Computed values

crystal; space group; case; theory; mean atomic volume [Å^3/atom]; measured
LiNbPtCd; F-43m; -; rSCAN; 16; -
Hf4AuGeC2; P-6m2; -; optB86b-vdW; 16; -
Be4Te3O; P-43m; -; SevenNet-0 (machine-learned potential); 17; -
Ag2InGaSe2Te2; C2; +1% (001) biaxial strain; DFT-HSE06; 30; -
L12 VPt3; -; uniaxial strain ε = +2% along [111]; LAK; 16; unstrained VPt3 (Pm-3m): volume 14.59 Å³/atom (diffraction)
GaAl4AsSb4; R3m; +3% (0001) biaxial strain; PET-MAD-S 1.6 (machine-learned potential); 29; -
Ca4SeSF4; C2/m; -; DFT (LDA); 17; -
Cs2BeO2; I4/mmm; -; SCAN; 24; -
SrCa2F6; P-31m; -; DFT-r2SCAN; 17; -
BaO; P63/mmc; -; PET-OMAD-S (machine-learned potential); 24; -
NbW3; P4/mmm; -; DFT (LDA); 16; -
VInF3; Pm-3m; -; PET-OMat-S (machine-learned potential); 16; -
InAl2NAs2; Imm2; -0.75% (100) biaxial strain; PET-OMat-S (machine-learned potential); 20; -
Y3RhAl3Ge2; P-62m; -; AM05; 19; -
Ga2NSb; Pmc21; P = 6 GPa; SOGGA; 17; -
K3NbSeTe3; R3m; -; DFT-r2SCAN; 38; -